First-principles data

Calculations on a neutral S vacancy (site 1 of 3) in barium thiosilicate (space group P21/m, monoclinic) (simulation box of 28 atoms) with r2SCAN yield a computed widest band gap in the vicinity of the Fermi level of 2.402 eV and a computed HOMO-LUMO gap of 2.402 eV. Calculations on a 2D slab of ordered GaTe0.5Se0.5 (space group P63mc, hexagonal) (2L) with GW (G0W0 from r2SCAN) yield a computed electronic band gap of 2.22 eV. Experimentally, GaTe0.5Se0.5 (alloy, monoclinic, C2/m) has a band gap of 1.8 eV (nanostructure, photoluminescence).